Al₃Cr₅O₁₂ [R3, No. 146] by r2SCAN+U => bulk modulus K 242 GPa
CeMg₅Ru₄ [P4/m, No. 83] by r2SCAN => calculated band gap E_g 0.0 eV
AgCoS₂ [R3̄m, No. 166] by PBEsol => V/N 17 Å³/atom
Eu2Pd6B [Fm-3m] by r2SCAN => density 10.54 g/cm^3, decomposition energy (negative if stable) -46 meV/atom, cohesive energy (E_coh) 4.59 eV/atom, N(E_F) 0.99 per eV per atom
Lu₄Fe₃O₁₂ [P1, No. 1] by r2SCAN+U => density 7.98 g/cm^3, decomposition energy (negative if stable) 63 meV/atom
Lu3Pt4Si4 [Immm] by r2SCAN => density 12.61 g/cm^3, decomposition energy (negative if stable) 30 meV/atom, cohesive energy (E_coh) 6.10 eV/atom, N(E_F) 0.27 per eV per atom
CdAlCl₄ [P1̄, No. 2] by r2SCAN+rVV10 => V/N 27 Å³/atom
Ce2IrIn8 [P4/mmm] by PBE => formation energy per atom -0.4 eV/atom
CaFeC₂ [Amm2, No. 38] by r2SCAN => V/N 13 Å³/atom
CsZr₂XeS₄ [P2/m, No. 10] by r2SCAN => net spin moment 0.0 Bohr magnetons per atom
ScPtC [P4₂/mmc, No. 131] by r2SCAN => density 9.26 g/cm^3, decomposition energy (negative if stable) 340 meV/atom, cohesive energy (E_coh) 6.31 eV/atom, N(E_F) 0.45 per eV per atom
Ruddlesden-Popper Sr₂MnO₄ by r2SCAN+U => net spin moment 0.0 Bohr magnetons per atom
KAlSiO₄ [R3, No. 146] by r2SCAN => V/N 15 Å³/atom; vs experimental value: KAlSiO4 (P63): volume 14.32 Å³/atom (diffraction)
Lu₂Zr₃O₉ [P1, No. 1] by r2SCAN => ε_s 20
RaAu₂SnTe₄ [I222, No. 23] by HSE06 => calculated minimum direct band gap 0.57 eV
Cs₂AgPS₄ [I4̄, No. 82] by r2SCAN+rVV10 => density 3.85 g/cm^3, cohesive energy (E_coh) 3.46 eV/atom
Mg₂FeAl₃S₈ [R3m, No. 160] by r2SCAN => maximum local magnetic moment 3.63 μ_B, spontaneous magnetization 0.00 T, energy by which FM order is favored over the best competing order -92 meV per magnetic atom
CsCr3TeO8 [C2/m] by r2SCAN+U => net spin moment 0.0 Bohr magnetons per atom
Ca₇LaRu [Cmcm, No. 63] by r2SCAN => V/N 39 Å³/atom
CsAuCl₃ [P1̄, No. 2] by r2SCAN+rVV10 => net spin moment 0.0 Bohr magnetons per atom
Li₄Cr₂TcO₇ [Cm, No. 8] by r2SCAN+rVV10 => V/N 9 Å³/atom
Y₃Zn (1 1 1) surface [Pm3̄m, No. 221] by r2SCAN (remark: perhaps lowered by a distortion) => γ_surf 0.9 J/m^2
MoMnP [Pnma, No. 62] by r2SCAN => net spin moment 0.0 Bohr magnetons per atom
LuAcO₃ [I4/mcm, No. 140] by HSE06 => calculated band gap E_g 4.5 eV
Cs2Li4Te3 [I4/mmm] by HSE06 => calculated minimum direct band gap 3.08 eV
Ba₄Cu₃ZrO₉ [Pm3̄n, No. 223], double counting: following, kelvin: 600 by PBEsol+DMFT at 600 K, paramagnetic => DMFT spectral gap in the paramagnetic state 0.0 eV, effective mass enhancement from dynamical mean-field theory 3.0, DMFT Sommerfeld coefficient C_el/T per formula unit 19.4 mJ/(mol K²), largest long-lived local moment of the paramagnet along a single axis from dynamical mean-field theory 0.4 μ_B, maximum instantaneous local moment along a single axis (DMFT) 0.83 μ_B
Ba₃Co₂FeO₈ [P2₁/m, No. 11] by r2SCAN+U => formation energy per atom -2.1 eV/atom
Zr3Nb2Si3C [P63/mcm] by r2SCAN => density 6.39 g/cm^3, decomposition energy (negative if stable) 2 meV/atom, cohesive energy (E_coh) 6.66 eV/atom, N(E_F) 0.18 per eV per atom
ZrGeTe [P4/nmm, No. 129] by optB86b-vdW => density 7.46 g/cm^3, N(E_F) 0.19 per eV per atom; vs experimental value: density 7.51 g/cm³ (tetragonal, directly measured, not X-ray)
K₂TeO₃ [P3̄, No. 147] by diffusion Monte Carlo on cohesion (with LDA's fixed nodes) => DMC atomization energy per atom 3.62 eV/atom
KTaBr3Cl3 [R3m] by HSEsol => calculated band gap E_g 3.0 eV
CoO [P6₃/mmc, No. 194] by a test of r2SCAN+U's magnetic order (no splitting calculated) => mean altermagnetic spin-splitting energy calculated with the HSE06 hybrid functional 0.000 eV